{"compound": "TiTa2W3N6", "space_group": "P3m1", "method": "PET-OMat-S (machine-learned potential)", "remark": "without LO-TO splitting", "maximum zone-center phonon frequency (no LO-TO splitting) [cm-1]": 620}
{"compound": "LiTlGeF6", "space_group": "P312", "method": "PBEsol", "remark": "without LO-TO splitting", "maximum zone-center phonon frequency (no LO-TO splitting) [cm-1]": 579}
{"compound": "hexagonal boron nitride", "experiment": "highest zone-centre phonon = 1367 cm⁻¹ (hexagonal, AA' stacking, infrared spectroscopy)", "method": "r2SCAN+rVV10", "remark": "without LO-TO splitting", "maximum zone-center phonon frequency (no LO-TO splitting) [cm-1]": 1371}
{"compound": "GeSi4C4Sn", "space_group": "P3m1", "method": "PET-OMat-S (machine-learned potential)", "remark": "without LO-TO splitting", "maximum zone-center phonon frequency (no LO-TO splitting) [cm-1]": 838}